DFT results

Compound; Symmetry; Functional; Volume [Å³ per atom]; lab value
manganese tetraboride; Pnnm, #58; r2SCAN meta-GGA; 7.2; MnB4 (C2/m): volume = 7.33 Å³/atom (diffraction)